DFT results

Task: estimate the HSE06 hybrid DFT result for Sr2GaN [Pnma, No. 62].
Answer: computed bandgap 0.00 eV

Q: What does HSE06 hybrid DFT give for Na2GeSe3 [P2_1/c, No. 14]?
A: The computed Eg (direct) is 2.65 eV and the computed fundamental gap including spin–orbit effects is 2.60 eV.
Experimentally, Na2GeSe3 (P21/c) has a band gap of 2.6 eV (absorption edge in optical transmission).

Task: estimate the r2SCAN+rVV10 result for Rb5O2 [C2/c, No. 15].
Answer: volume per atom 40.0 Å3/atom

Task: estimate the r2SCAN meta-GGA result for the (10-10) surface of Ti2IrGa3 [P6_3/mmc, No. 194] (remark: on (10−10), next to Ti).
Answer: r2SCAN activation energy for dissociation of adsorbed H2 0.09 eV, r²SCAN transition state energy for dissociative chemisorption of H2 -0.28 eV and r²SCAN co-adsorption energy of adjacent H2 fragments -0.65 eV

Q: What does r2SCAN meta-GGA give for KLaPdO3 [Immm, No. 71]?
A: The mass per unit volume is 5.56 g/cm^3, the E_hull (compound itself excluded from the hull) is 88 meV per atom and the cohesive energy Ec is 4.99 eV/atom.

Q: What does r2SCAN+U give for Y16CrMo15O48 [P-1, No. 2]?
A: The computed bandgap is 2.66 eV.

Task: estimate the r2SCAN+D4 result for Hg2O(NO3) [P2_1/c, No. 14].
Answer: net magnetization 0.00 μB per atom

Q: What does r2SCAN meta-GGA give for the (170) surface of HfZrCuSi4 [Cmcm, No. 63]?
A: The electron work function is 4.36 eV.

Task: estimate the r2SCAN+rVV10 result for Tl2Cu2GeSe4 [Fmm2].
Answer: mass per unit volume 7.31 g/cm^3, E_hull (compound itself excluded from the hull) 22 meV per atom and cohesive energy Ec 3.43 eV/atom

Q: What does r2SCAN meta-GGA give for pyrochlore lutetium titanate?
A: The mass per unit volume is 7.41 g/cm^3, the E_hull (compound itself excluded from the hull) is 19 meV per atom and the cohesive energy Ec is 7.04 eV/atom.
Experimentally, Lu2Ti2O7 (Fd-3m) has a density of 7290 kg/m³.

Task: estimate the r2SCAN meta-GGA result for Pd21Ge8 [I4_1/a, No. 88].
Answer: mass per unit volume 10.76 g/cm^3, E_hull (compound itself excluded from the hull) -3 meV per atom, cohesive energy Ec 4.51 eV/atom and DOS at EF 0.28 per eV per atom
When it is measured, the density is 10.92 g/cm³ (Pt8Al21 type).

Task: estimate the OFR2 result for WNiP [P-62m].
Answer: volume per atom 12.1 Å3/atom